DFT results

Crystal  Space group  Functional  Average volume per atom [Å^3/atom]  experiment
cubic Rb2SeCl6  Fm-3m, no. 225  vdW-DF-cx  28  volume = 27.59 Å³/atom (diffraction)
monoclinic MgSb2O6  C2/m, no. 12  r2SCAN  12  MgSb2O6 (P42/mnm): volume = 10.97 Å³/atom (diffraction)
orthorhombic Al5Rh3  Cmm2, no. 35  PBEsol  14  -
orthorhombic NaHClF  Pmn21, no. 31  PBEsol  16  -